Computed values

BaLaFeBiO6 [Cm] / PBEsol+SOC / net spin moment: 0.40 μB/atom
Ba4TiRu3O12 [R-3m], at 5 GPa / MS1 / theoretical band gap E$_g$: 0.00 eV
Ni$_4$Ta$_3$ [I4/mmm] / MACE-MPA-0 (machine-learned potential) (remark: without LO-TO splitting) / top zone-centre optical mode: 187 cm^-1
ZrCaSiGeO$_7$ [P1], -2.4% biaxial strain in the (001) plane, other dimensions held / DFT-HSE06 / theoretical band gap E$_g$: 6.66 eV
Pb2ZnS2Se [Cmc21] / evGW0@PBEsol / theoretical minimum direct band gap: 2.067 eV
Ti$_3$La$_4$O$_{12}$ [R-3], +5.4% shear strain between [11-20] and [1-100] / DFT-r2SCAN / mean nearest-neighbor separation: 2.017 Å / distance from lanthanum to the closest atom in its first coordination shell: 2.400 Å / longest La bond length in the first coordination shell: 2.871 Å
Ga$_5$InAsSb$_5$ [P3m1], -1.2% uniaxial strain along [0001] / DFT-PBEsol / cell volume per atom: 28.3 Å3/atom
Pb$_5$Au$_2$ [R-3m] / DFT-PBEsol / K$_0$: 57 GPa
MoW$_2$Te$_6$ [P-6m2] / DFT (LDA) / E$_{form}$: -0.17 eV per atom
HfSiO4 [I41/amd], -0.5% biaxial strain in the (001) plane / DFT-r2SCAN / strain energy: 0.858 meV/atom / mean in-plane stress σ$_∥$ (positive = tensile): -2.229 GPa
Bi$_2$AuCuTe$_6$ [Cm], +0.8% uniaxial strain along [001] / DFT-r2SCAN / cell volume per atom: 33.6 Å3/atom
Au$_2$PbBaAs$_2$ [P-3m1], on the lattice of BaCaAu2As2 / DFT-HSE06 / DOS within ~0.2 eV of E$_F$: 0.084 states/eV per atom
VAg$_3$Se$_4$ [P-43m] / DFT-PBEsol / cell volume per atom: 27.5 Å3/atom
NbWTaC$_3$ [P3m1] / DFT-r2SCAN / E$_{form}$: -0.40 eV per atom
Hg$_2$SiS$_4$ [I-42m] / DFT-PBEsol (remark: without LO-TO splitting) / top zone-centre optical mode: 514 cm^-1
CrPd6In [P4/mmm], +1.5% uniaxial strain along [100], other dimensions held / DFT-PBEsol / net spin moment: 0.00 μB/atom
KN3 [R-3m] / MACE-MPA-0 (machine-learned potential) / cell volume per atom: 20.5 Å3/atom [observed: KN3 (I4/mcm): volume 16.62 Å³/atom (diffraction)]
CoRuZrGe [F-43m] / PET-OMat-S (machine-learned potential) / cell volume per atom: 14.9 Å3/atom
B8 aluminium phosphide, -1.5% biaxial strain in the (11-20) plane / DFT (LDA) / DOS within ~0.2 eV of E$_F$: 0.151 states/eV per atom / mean Fermi velocity ⟨v$_F$⟩: 6.544 10⁵ m/s
Mo$_4$WNb$_2$ [Fmm2], at 2 GPa / DFT-PBEsol / cell volume per atom: 15.8 Å3/atom
Mn$_2$CaO$_3$ [Cmmm], on the lattice of CaCu2O3 / PBEsol+DMFT / maximum long-time d-shell magnetic moment in the paramagnetic phase: 4.665 μB / max. instantaneous d moment: 4.701 μB
C7H7NO2S4 [P21/c] / HSE06+D3 / theoretical minimum direct band gap: 2.258 eV / direction-averaged hole mass m$_h$ (harmonic mean): 4.394 m0
Ti2SiGeO8 [I-4m2] / SCAN+rVV10 / direction-averaged hole mass m$_h$ (harmonic mean): 1.930 m0 / median energy of optical excitations: 6.325 eV
Ni$_4$LaSi [Cmmm] / DFT-r2SCAN / E$_{form}$: -0.52 eV per atom
K$_3$BSb$_2$ [C2/c] / DFT-r2SCAN / electron band mass: 0.68 m0
C$_{12}$H$_{10}$Cl$_2$ZnN$_2$O$_4$ [P-1], +1.5% uniaxial strain along [100] / HSE06+D3 / longest O bond length in the first coordination shell: 1.236 Å / average strain perpendicular to the loading direction: -0.340 %
PtTa$_2$SiGe [I4/m] / DFT-HSE06 / DOS within ~0.4 eV of E$_F$: 0.397 states/eV per atom
SnPd$_2$Pt [P4/mmm] / PET-MAD-S 1.6 (machine-learned potential) / shear modulus (VRH average): 55.10 GPa / polycrystalline Young's modulus (Hill): 146.8 GPa / highest Γ-point phonon frequency of the simulation cell: 200.8 cm^-1 / ν (Hill average): 0.332 / polycrystalline P-wave velocity: 4.018 km s⁻¹ / transverse sound velocity v$_t$ of the polycrystalline aggregate: 2.014 km s⁻¹
AuSr$_8$N$_4$ [R-3m], +1.2% shear strain between [11-20] and [0001] / DFT (LDA) / DOS within ~0.4 eV of E$_F$: 0.246 states/eV per atom / strain energy: 0.123 meV/atom / shearing stress: 0.127 GPa
hafnium mononitride [P-62m] / SevenNet-l3i5 (machine-learned potential) / cell volume per atom: 12.9 Å3/atom [observed: HfN (Fm-3m): volume 11.53 Å³/atom (diffraction)]
Y$_4$C$_3$ [I-43d] / DFT-PBEsol / direction-averaged hole mass m$_h$ (harmonic mean): 0.130 m0
CdBa$_2$As$_2$ [Ibam], +4.5% shear strain between [001] and [010] / MACE-MPA-0 (machine-learned potential) / strain energy: 2.528 meV/atom / shearing stress: 0.539 GPa